Computed values

ZrMn₆AlIn₄Sn [P-6m2, hexagonal] by PBEsol -> heat of formation 0.0 eV atom⁻¹
ordered Sr₀.₇₅Ca₀.₂₅Ag₂ [C2, monoclinic] by PBEsol -> heat of formation -0.3 eV atom⁻¹
Li2Pb2S3 [C2/m] by PBEsol -> heat of formation -0.9 eV atom⁻¹
PdAuNiSn₂ [P3m1, trigonal] by LDA (remark: doubtful: it includes the strain energy of another functional's geometry) -> heat of formation -0.2 eV atom⁻¹
RbLiCdS₂ [C2/m, monoclinic] by HSE06 -> heat of formation -1.2 eV atom⁻¹
La5TlSe4 [I4/m] by PET-MAD-S 1.6 (machine-learned potential) -> heat of formation -1.9 eV atom⁻¹
AuAg₄In [Cmmm, orthorhombic] by LDA (remark: doubtful: it includes the strain energy of another functional's geometry) -> heat of formation -0.1 eV atom⁻¹
MgSc₆Sn [P-6m2, hexagonal] by LDA -> heat of formation -0.2 eV atom⁻¹
Ba₈Pd₄Te₃S [C2/m, monoclinic] by PET-OMAD-S+D3(BJ) (machine-learned potential) -> heat of formation -1.0 eV atom⁻¹
Ag4AlGa3S8 [C2] by rMS-RPBEl (remark: doubtful: it includes the strain energy of another functional's geometry) -> heat of formation -0.5 eV atom⁻¹
CuMoO4 [Cmcm] by r2SCAN -> heat of formation -1.6 eV atom⁻¹ [measured: CuMoO4 (P-1): formation enthalpy -225 kcal/mol (298 K)]
Ca4PbGeO8 [Cmmm] by SevenNet-l3i5 (machine-learned potential) -> heat of formation -2.2 eV atom⁻¹
Zr2Al3 [P4/m] by r2SCAN+D3(BJ) (remark: doubtful: it includes the strain energy of another functional's geometry) -> heat of formation -0.5 eV atom⁻¹ [measured: Zr2Al3 (orthorhombic Zr2Al3 type (oF40), Fdd2): formation enthalpy -298 kJ/mol, or -0.6177 eV/atom (298 K, solution calorimetry in liquid Al)]
NaTl3Br4 [Cmmm] by r2SCAN+rVV10 (remark: doubtful: it includes the strain energy of another functional's geometry) -> heat of formation -1.3 eV atom⁻¹
Co2CuAg4Al [P4mm] by PBEsol -> heat of formation 0.1 eV atom⁻¹
SrMoNiP₂ [I-4m2, tetragonal] by TM (remark: doubtful: it includes the strain energy of another functional's geometry) -> heat of formation -0.8 eV atom⁻¹
ordered Sr₀.₅Ca₀.₅Ag₃ [Pmm2, orthorhombic] by HSE06 (remark: doubtful: it includes the strain energy of another functional's geometry) -> heat of formation -0.2 eV atom⁻¹
Ta₄Nb₄Cr₁₂CoNi₃ [C2/m, monoclinic] by SevenNet-l3i5 (machine-learned potential) -> heat of formation -0.2 eV atom⁻¹
Y₆Zn₃SiGe₂ [C2/m, monoclinic] by r2SCAN -> heat of formation -0.6 eV atom⁻¹
Cu2VS4 [P-42m], sheet, 1 layer by HSE06+D3(BJ) (remark: doubtful: it includes the strain energy of another functional's geometry) -> heat of formation -0.4 eV atom⁻¹
Y2S3 [Pnma] by LDA (remark: doubtful: it includes the strain energy of another functional's geometry) -> heat of formation -2.3 eV atom⁻¹ [measured: Y2S3 (P21/m): formation enthalpy -1180 kJ/mol (298 K)]
RbLi₂BiCl₆ [R-3, rhombohedral] by HSE06 (remark: doubtful: it includes the strain energy of another functional's geometry) -> heat of formation -1.6 eV atom⁻¹
IrAlO₄ [P2₁/c, monoclinic] by revTPSS (remark: doubtful: it includes the strain energy of another functional's geometry) -> heat of formation -1.6 eV atom⁻¹
Ba₂CrNbO₆ [Fm-3m, cubic] by PBEsol (remark: not the ground state) -> heat of formation -2.9 eV atom⁻¹